First-principles data

Task: estimate the DFT-HSE06 result for FrTl5Br6 (C2/m).
Answer: theoretical minimum direct band gap 3.39 eV, theoretical E_gap with SO coupling 3.07 eV and theoretical direct gap Eg,dir with spin-orbit coupling included 3.12 eV

Q: What does r2SCAN+rVV10 give for monoclinic Ba2TiSe5 (P21/c, No. 14)?
A: The theoretical minimum direct band gap is 1.73 eV.

Q: What does DFT-HSE06 give for monoclinic PSe3Cl (P21, No. 4)?
A: The theoretical minimum direct band gap is 2.65 eV and the theoretical E_gap with SO coupling is 2.54 eV.

Q: What does DFT-HSE06 give for monoclinic Pu2TiF8 (C2/m, No. 12)?
A: The theoretical minimum direct band gap is 0.46 eV.

Q: What does r2SCAN+U give for tetragonal CoMnAlO4 (P4122, No. 91)?
A: The theoretical minimum direct band gap is 2.18 eV.

Task: estimate the DFT-HSE06 result for La6MgGe2Se14 (P3).
Answer: theoretical minimum direct band gap 2.53 eV, theoretical E_gap with SO coupling 2.06 eV and theoretical direct gap Eg,dir with spin-orbit coupling included 2.39 eV

Q: What does DFT-HSE06 give for tavorite LiFe(SO4)F?
A: The theoretical minimum direct band gap is 4.18 eV.

Task: estimate the DFT-HSE06 result for rhombohedral ordered Rb0.5Na0.5BBr4 (R-3, No. 148).
Answer: theoretical minimum direct band gap 5.91 eV, theoretical E_gap with SO coupling 5.77 eV and theoretical direct gap Eg,dir with spin-orbit coupling included 5.77 eV

Q: What does DFT-HSE06 give for tetragonal ordered Ba0.5Sr0.5ZrO3 (P4/mmm, No. 123)?
A: The theoretical minimum direct band gap is 5.12 eV and the theoretical E_gap with SO coupling is 4.74 eV.

Task: estimate the DFT-HSE06 result for Li2Ba4Cd3As6 (Cmcm).
Answer: theoretical minimum direct band gap 1.03 eV and theoretical E_gap with SO coupling 0.94 eV

Task: estimate the DFT-HSE06 result for orthorhombic K2B4O5(OH)4 (Pbcn, No. 60).
Answer: theoretical minimum direct band gap 7.03 eV and theoretical E_gap with SO coupling 7.03 eV

Task: estimate the DFT-HSE06 result for cubic Fr2LiPuBr6 (Fm-3m, No. 225).
Answer: theoretical minimum direct band gap 3.49 eV

Q: What does r2SCAN+U give for monoclinic Bi2CuMnO6 (C2, No. 5)?
A: The theoretical minimum direct band gap is 0.93 eV and the theoretical E_gap with SO coupling is 0.82 eV.

Task: estimate the DFT-HSE06 result for BaMn2P2 (I4/mmm).
Answer: theoretical minimum direct band gap 1.22 eV

Q: What does DFT-HSE06 give for monoclinic C16H16BrNO5 (P21, No. 4)?
A: The theoretical minimum direct band gap is 4.27 eV and the theoretical E_gap with SO coupling is 4.20 eV.

Q: What does DFT-HSE06 give for rhombohedral HgHfSe2 (R-3m, No. 166)?
A: The theoretical minimum direct band gap is 0.79 eV, the theoretical E_gap with SO coupling is 0.79 eV and the theoretical direct gap Eg,dir with spin-orbit coupling included is 0.79 eV.

Q: What does DFT-HSE06 give for orthorhombic Sr4N2Cl5 (Immm, No. 71)?
A: The theoretical minimum direct band gap is 1.62 eV.

Task: estimate the DFT-HSE06 result for monoclinic PrPmO2(O2) (Cm, No. 8) (remark: 4f levels left out).
Answer: theoretical minimum direct band gap 5.47 eV

Task: estimate the DFT-HSE06 result for monoclinic BiCdO2Br (P21/m, No. 11).
Answer: theoretical minimum direct band gap 3.90 eV, theoretical E_gap with SO coupling 3.52 eV and theoretical direct gap Eg,dir with spin-orbit coupling included 3.74 eV
In the lab, BiCdO2Br (alloy, I4/mmm) shows a band gap of 2.76 eV (nanostructure, diffuse reflectance).

Task: estimate the r2SCAN+U+rVV10 result for NaCaMnBr5 (C2/c).
Answer: theoretical minimum direct band gap 4.33 eV

Q: What does DFT-HSE06 give for orthorhombic Ba2V2TeO10 (Pbca, No. 61)?
A: The theoretical minimum direct band gap is 4.32 eV, the theoretical E_gap with SO coupling is 4.27 eV and the theoretical direct gap Eg,dir with spin-orbit coupling included is 4.31 eV.

Task: estimate the DFT-HSE06 result for trigonal CsKNaBi (P-3m1, No. 164).
Answer: theoretical minimum direct band gap 0.54 eV and theoretical E_gap with SO coupling 0.00 eV

Task: estimate the r2SCAN+rVV10 result for monoclinic BaPb5S6 (C2/m, No. 12).
Answer: theoretical minimum direct band gap 1.29 eV and theoretical E_gap with SO coupling 0.82 eV

Task: estimate the DFT-HSE06 result for monoclinic LiTl3Te2S6 (C2/m, No. 12).
Answer: theoretical minimum direct band gap 0.83 eV, theoretical E_gap with SO coupling 0.47 eV and theoretical direct gap Eg,dir with spin-orbit coupling included 0.65 eV